| Crystal | Space group | System | Functional | Remark | Result | experimental value |
|---|---|---|---|---|---|---|
| Co1 Fe6 Ni2 Pd2 Pt1 | Cm | - | EAM (force field) | - | Hill-averaged shear modulus GH 46.84 GPa; Young's modulus E in the Hill approximation 127.2 GPa; frequency of the highest optical mode at Γ in the computed cell 269.0 cm^-1; excess enthalpy over a mechanical mixture of Amm2 Fe3PtPdNi and Amm2 Fe3CoPdNi 3.336 meV/atom; Poisson's ratio from the Hill-averaged bulk and shear moduli 0.358; longitudinal acoustic velocity (polycrystalline average) 4.513 km/s | - |
| Mo | Im-3m | Au substituting for Mo, 1 in 32 | DFT-PBE | - | DOS near EF (about ±0.4 eV) 0.688 states/eV per atom | - |
| As2 Pd2 Sr1 | I4/mmm | Pd-site Ag, 25% Ag | WC | - | DOS near EF (about ±0.4 eV) 0.353 states/eV per atom | - |
| N2 Nb1 V1 | P3m1 | (11-20) facet, 9.3 Å film | DFT-PBE | - | specific surface energy 1.40 J/m^2 | - |
| Bi2Sb2SeS3Te2 | Pm | sheet, 2 layers | HSE06@PBE | doubtful | VBM depth below vacuum 5.71 eV | - |
| Cu2 Ni1 Sn1 | Cmcm | - | AM05 | - | V/N 13.4 Å³ per atom | Cu2 Ni1 Sn1 (Fm-3m): volume 13.26 Å³/atom (diffraction) |
| CsKTeCl6 | F-43m | - | DFT-PBE | - | cell length a 10.56 Å | - |
| Al1 B1 N2 | Cm | N-site C (4-fold site), 1 in 16 | rev-vdW-DF2 | - | M_tot per cell 1 Bohr magnetons; largest atomic spin magnetic moment 0.333 Bohr magnetons | - |
| Hf2 Y1 Zr1 | Pmm2 | Hf-site W (next to 6 Hf, 2 Y and 4 Zr), 12.5% W | DFT (r2SCAN) | - | DOS near EF (about ±0.4 eV) 0.955 states/eV per atom | - |
| GaP | R3m | Cd substituting for Ga, under +1.6% of biaxial strain in the (111) plane, 1 in 16 | DFT-PBE | - | substitutional energy 1.37 eV | - |
| As1 Bi1 Ni2 | P-6m2 | - | DFT-PBE | - | DOS near EF (about ±0.2 eV) 0.673 states/eV per atom; mean Fermi speed 5.128 10⁵ m/s | - |
| As2 Ga3 Sb1 | P3m1 | Sb-site Sn, 1 in 4 | DFT-PBEsol | - | cell length a 4.106 Å; lattice constant c 10.21 Å; average nearest-neighbor distance at the 4-coordinate dopant site 2.588 Å; ΔV_atom/V_atom -0.181 % | - |
| C4 Mo1 Zr3 | R-3m | neutral vacancy on the C sublattice (next to 6 Zr), 32-atom cell, from the pure elements | DFT (r2SCAN) | - | E_form 1.36 eV | - |
| ordered Sn0.5Ge0.25Si0.25 | Cm | - | DFT-PBEsol | - | DOS near EF (about ±0.2 eV) 0.399 states/eV per atom | - |
| titanium oxybromide | Pmmn | - | DFT (LDA) | - | formation energy per atom -2.54 eV atom⁻¹ | - |
| antimony telluride | R-3m | sheet, 2 layers | PBEsol+D3 | - | VBM depth below vacuum 4.54 eV | - |